Computed values

1. Bi1 Fe7 O12 in Cm, monoclinic: PBE+U theoretical gap between filled and empty bands at the mesh's k-points, which can be wider than the band gap (0 if under 0.1 eV) 1.42 eV
2. α-Ta5Si3 in I4/mcm, -1% biaxial strain in the (001) plane: LDA density of states within about 0.4 eV of the Fermi level 0.357 states/eV per atom, energy relative to the unstrained cell 4.410 meV/atom, mean in-plane stress, positive in tension -4.613 GPa
3. chalcopyrite AgGaS2 in I-42d: LDA (remark: without LO-TO splitting) top optical phonon 367 cm⁻¹ [measured: highest zone-centre phonon 368.3 cm⁻¹ (E(TO) mode)]
4. O2 Si1 in Imma, orthorhombic, +1.6% biaxial strain in the (100) plane: CHGNet 0.3.0 (machine-learned potential) lowest optical phonon at the zone centre (negative if imaginary) 75.48 cm⁻¹
5. InGaAs2 in R-3m, -1.6% biaxial strain in the (0001) plane: GGA-PBE strain normal to the (0001) plane 2.181 %
6. SnC2Si9 in P3, +2% biaxial strain in the (0001) plane: HSE06@PBE theoretical band gap 1.10 eV
7. O5 Si1 W1 in I4mm, tetragonal: GGA-PBE (remark: doubtful) mean electron mass 1.04 electron masses
8. Pd1 Se1 in Fm-3m, cubic: MACE-MPA-0 (machine-learned potential) energy of formation -0.22 eV per atom
9. Ge2 S1 Se3 in C2, monoclinic: SevenNet-0 (machine-learned potential) energy of formation -0.29 eV per atom
10. Ba1 O6 Ru2 Sr1 in Pmma, orthorhombic, Pmma order with 67% unlike pairs: GGA-PBE (remark: doubtful: it includes the strain energy of another functional's geometry) energy of formation -1.72 eV per atom
11. Zr3Ti3Hg2 in R32, -1% biaxial strain in the (10-10) plane: PET-OMat-S (machine-learned potential) energy relative to the unstrained cell 2.459 meV/atom, mean in-plane stress, positive in tension -2.031 GPa
12. Al1 N1 in Fm-3m, cubic: LDA theoretical band gap 4.62 eV [measured: Al1 N1 (adamantine, P63mc): band gap 6.2 eV (300 K)]
13. β-Ga2O3: LDA energy of formation -2.14 eV per atom [measured: formation enthalpy -1079.5 kJ/mol]
14. Hf1 Si4 Ti1 in Amm2, orthorhombic, +2.4% shear strain between [010] and [100]: PET-OMat-S (machine-learned potential) energy relative to the unstrained cell 3.005 meV/atom, shear stress 2.583 GPa
15. Ca3 Se4 V1 in Pm-3m, cubic: HSE (remark: doubtful: the step to a band edge, which was taken from another method's bands, may not hold here) theoretical band gap 2.93 eV
16. O8 Sn5 Zn3 in P4mm, tetragonal: LDA volume 16.1 Å³ per atom